Crystal, Symmetry, Functional, Remark, Result, lab value
cubic CoS2, "Pa-3, #205", HSE06+D3, -, theoretical band gap Eg 0.00 eV, "band gap = 0 eV (a metal, no gap)"
lawrencite (Cl2Fe), "R-3m, #166", PBEsol+U, "of the electrons alone, at long wavelengths, on the crystal relaxed again in that", birefringence 0.302, -
Fe5O12Y3 garnet, -, PBE+D3, -, incompressibility 152 GPa, "bulk modulus = 163.97 GPa (garnet, cubic, 293 K, adiabatic, from single-crystal elastic constants, ultrasonic pulse)"
Li2O4W-I, -, PBE0, -, ΔEf -2.30 eV atom⁻¹, "formation enthalpy = -1603.7 kJ/mol (hexagonal, 298 K)"
tetragonal CsO2, I4/mmm, r2SCANh, -, average volume per atom 23.5 Å³/atom, volume = 24.55 Å³/atom (diffraction)
γ'-CMo, "P6_3/mmc, #194", r2SCANh, -, isotropic modulus of rigidity 146 GPa; aggregate Young's modulus 387 GPa; effective isotropic Poisson ratio 0.323; elastic stiffness coefficient c11 574 GPa; elastic stiffness coefficient c12 168 GPa; elastic stiffness coefficient c13 320 GPa, "CMo (phase not stated): Poisson's ratio = 0.2038 (298 K, sample density 7.60 g/cm3, not fully dense)"
triclinic MoO4Zn, "P-1, #2", r2SCAN0, -, ΔEf -1.95 eV atom⁻¹, "formation enthalpy = -1139.7 kJ/mol, or -1.9687 eV/atom"
orthorhombic AuCdCsS2, "Cmme, #67", r2SCAN+rVV10, -, average volume per atom 27.6 Å³/atom, volume = 27.93 Å³/atom (diffraction)
orpiment (As2S3), -, optB86b-vdW, -, theoretical band gap Eg 1.60 eV, band gap = 2.5 eV (monoclinic)
orthorhombic GaLiS2, -, rev-vdW-DF2, -, theoretical band gap Eg 2.91 eV, "band gap = 3.93 eV (300 K, optical absorption)"
fluorite-type SrCl2, Fm-3m, HSEsol, -, high-frequency relative permittivity 2.81, "electronic permittivity = 2.72 (fluorite, low temperature)"
orthorhombic CaO3Sn, "Pnma, #62", B3LYP, -, isotropic modulus of rigidity 86.0 GPa; aggregate Young's modulus 218 GPa; effective isotropic Poisson ratio 0.268; elastic stiffness coefficient c11 290 GPa; elastic stiffness coefficient c12 96.3 GPa; elastic stiffness coefficient c13 108 GPa, "shear modulus = 89.3 GPa (powder, ultrasonic interferometry)"